AlNi (space group R-3m, #166), +1.5% biaxial strain in the (0001) plane
functional: r2SCAN
V/N: 12.5 Å3/atom
observed: unstrained AlNi (Pm-3m): volume = 11.96 Å³/atom (diffraction)

SnMgO2 (space group P2_1/m, #11)
functional: r2SCAN
m_h* (harmonic average over directions): 1.259 m_0

MoSeTe (space group P3m1, #156), +0.75% biaxial strain in the (0001) plane
functional: PBE0@PBE
calculated band gap: 1.41 eV

Mo2N (space group R-3m, #166)
functional: PET-OMAD-S (machine-learned potential)
V/N: 11.6 Å3/atom
observed: Mo2N (I41/amd): volume = 11.76 Å³/atom (diffraction)